Na2PtI6 (sodium platinum iodide) [R-3, No. 148] by optB86b-vdW -> calculated bandgap energy 1.03 eV
As2B2GaN [P3m1, No. 156] by hybrid DFT (HSE06) -> calculated bandgap energy 0.87 eV
RbYS2 (rubidium yttrium sulfide) [R-3m, No. 166] by HSE06@PBE -> calculated bandgap energy 3.31 eV [observed: RbYS2 (R-3m): band gap = 4.04 eV (doped, band edge in photoluminescence excitation)]
ordered Hf0.8Ti0.2S1.2Se0.8 [P3m1, No. 156], [1-100] axis strained uniaxially by +0.5% by rVV10 -> calculated bandgap energy 0.24 eV
K2CdCl2Br2 [I4/mmm] by DFT (LDA) -> calculated bandgap energy 2.57 eV
ClLaO2Pb [P2_1/m, No. 11] by HSE12 -> calculated bandgap energy 4.56 eV
CsZnAs (cesium zinc arsenide) [P4/nmm, No. 129] by N12-SX -> calculated bandgap energy 0.41 eV
YPd2Al [P63/mmc] by HSE12 -> calculated bandgap energy 0.00 eV
LaYRu2Co2B4 [C222], +1.5% uniaxial strain along [100] by DFT (r2SCAN) -> calculated bandgap energy 0.00 eV
Pt3Se4Te2 [P3m1, No. 156], at p = 0.5 GPa by HSE06+D3(BJ) -> calculated bandgap energy 0.00 eV
M'-O4TaY, ε_biax = -2% in the (100) plane by TASK -> calculated bandgap energy 5.14 eV [observed: O4TaY (P2/c): optical gap = 5.1 eV (at an unstated temperature, from absorption and luminescence, on a powder)]
CaZr2Ir2 [I4/mmm], +3% biaxial strain in the (001) plane by DFT (PBEsol) -> calculated bandgap energy 0.00 eV
β-BeO, ε_biax = -2% in the (110) plane by hybrid DFT (HSE06) -> calculated bandgap energy 9.28 eV [observed: unstrained BeO (wurtzite, P63mc): band gap = 10.6 eV]
KNa2P [Pmmn], +0.75% biaxial strain in the (001) plane by RS-DDH -> calculated bandgap energy 1.08 eV
CaSe3 (calcium selenide) [Pc, No. 7], lattice parameters set to BaSe3 values by r2SCANh+SOC (remark: doubtful: it relaxed to a cell whose proportions differ from the given one's by over 8%) -> calculated bandgap energy 1.59 eV
Cu2InScO4 (copper indium scandium oxide) [P2/m, No. 10], lattice parameters set to Cu2InAlO4 values by DD-PBE0 -> calculated bandgap energy 3.25 eV